First-principles data

According to PBE+D3(BJ), zinc-blende CdTe (F-43m) (+1.5% biaxial strain in the (001) plane, other dimensions held) has a calculated smallest valence-to-conduction band gap at the same k-point of 0.701 eV. Measurements on unstrained CdTe (F-43m) find a band gap of 1.44 eV (298 K). At the WC level, EuGe2-type CaSi2 (remark: doubtful: it includes the strain energy of another functional's geometry) shows a structural energy difference relative to the R-3m form of 8.43 meV atom⁻¹. At the DFT (PBEsol) level, tetragonal yttrium titanium nitride (YTiN2) (P4/mmm) shows an average volume per atom of 11.8 Å3/atom. According to DFT (PBEsol), BeH2 (P3121) (remark: doubtful) has a directionally averaged hole effective mass (harmonic mean) of 7.845 m_0 and a Poisson's ratio (Voigt–Reuss–Hill average) of 0.176. At the AM05 level, wurtzite BN (+1.5% shear strain between [11-20] and [0001]) shows a directionally averaged hole effective mass (harmonic mean) of 0.688 m_0, an energy relative to the unstrained structure of 1.378 meV atom⁻¹ and a shear stress of 4.976 GPa. At the MACE-MPA-0 (machine-learned potential) level, AlZrCSi (P4/mmm) shows a B0 of 113 GPa. At the PET-OMAD-S (machine-learned potential) level, RbInTe2 (I4/mcm) shows a C44 of 9.48 GPa, a Poisson's ratio (Voigt–Reuss–Hill average) of 0.233, an aggregate compressional wave velocity VP of 2.213 km/s, a transverse wave speed cT in a polycrystalline solid of 1.306 km/s and a Debye temperature (elastic) of 131.4 K. At the DFT (PBEsol) level, trigonal intermetallic RhIrAgCu (P3m1) shows a C13 of 128.4 GPa, a C33 of 328.1 GPa, a C44 of 51.33 GPa, an unscreened plasma energy averaged over polarisation directions of 5.781 eV, a basal-plane Drude plasma energy ħω_p of 6.012 eV and a Drude plasma frequency for light polarized along c of 5.291 eV. At the PW91 level, tetragonal gallium aluminum antimonide (Ga2AlSb3) (I-4m2) shows a directionally averaged hole effective mass (harmonic mean) of 0.064 m_0. According to DFT-LDA, A15 V3Ge (Pm-3n) has a D(E) averaged from about 0.2 eV below to about 0.2 eV above EF of 1.475 states/eV per atom. According to DFT (PBEsol), half-Heusler TiNiSb has a B0 of 140 GPa. At the PET-OMAD-S (machine-learned potential) level, rhombohedral intermetallic CaHg (R-3m) shows a G_VRH of 22.11 GPa, a VRH-averaged elastic modulus E of 55.79 GPa, a C11 of 60.46 GPa, a C12 of 28.28 GPa, a C44 of 27.36 GPa and a Poisson's ratio (Voigt–Reuss–Hill average) of 0.262. At the DFT-LDA level, rock-salt PbSe (Fm-3m) (+0.75% biaxial strain in the (001) plane) shows a calculated band-gap energy of 0.20 eV. Experimentally, unstrained PbSe (Fm-3m) has a band gap of 0.27 eV (approximate). According to SCAN, tetragonal intermetallic Sr5Pb3 (I4/mmm) (remark: doubtful: it includes the strain energy of another functional's geometry) has a mixing enthalpy (reference states: Sr and Pb, both in space group Fm-3m) of -490.6 meV atom⁻¹. According to DFT (PBEsol), rhombohedral sodium indium selenide (NaInSe2) (R-3m) has a C33 of 61.05 GPa, a C44 of 22.72 GPa, a Poisson's ratio (Voigt–Reuss–Hill average) of 0.250, an aggregate compressional wave velocity VP of 3.829 km/s, a transverse wave speed cT in a polycrystalline solid of 2.210 km/s and a Debye temperature (elastic) of 253.9 K. According to PET-OMat-S (machine-learned potential), tetragonal titanium molybdenum silicide (TiMoSi) (I4_1md) has an average volume per atom of 16.3 Å3/atom. At the WC level, B2 TiRu (at 4.5 GPa) shows a D(E) averaged from about 0.2 eV below to about 0.2 eV above EF of 0.254 states/eV per atom, a mean magnitude of the group velocity on the Fermi surface of 7.489 10⁵ m/s, an unscreened plasma energy averaged over polarisation directions of 5.136 eV and a ⟨ρλ⟩ (orientational average) of 13.84 10⁻¹⁶ Ω m². According to PET-OMat-S (machine-learned potential), zinc-blende ZnS (F-43m) has an average volume per atom of 20.2 Å3/atom. In experiments on it, the volume is 20.51 Å³/atom (diffraction). According to SCAN, W3Ni (Pm-3m) has an average volume per atom of 14.2 Å3/atom. At the r2SCAN+rVV10 level, cubic Cs2GeCl6 (Fm-3m) shows a calculated smallest valence-to-conduction band gap at the same k-point of 2.535 eV. According to DFT (PBE), trigonal BeZnSeTe (P3m1) has an average electron effective mass of 0.16 m_0. At the GW (G₀W₀@PBE) level, zinc-blende GaAs (F-43m) shows a calculated smallest valence-to-conduction band gap at the same k-point of 0.856 eV. As measured, it has a band gap of 1.43 eV (bulk). At the DFT-LDA level, trigonal beryllium zinc sulfide (BeZnS2) (P3m1) (+1% uniaxial strain along [0001]) shows an average volume per atom of 16.3 Å3/atom. According to revPBE, trigonal intermetallic RuAgRh2 (P3m1) has a D(E) averaged from about 0.2 eV below to about 0.2 eV above EF of 1.341 states/eV per atom and a mean magnitude of the group velocity on the Fermi surface of 3.014 10⁵ m/s.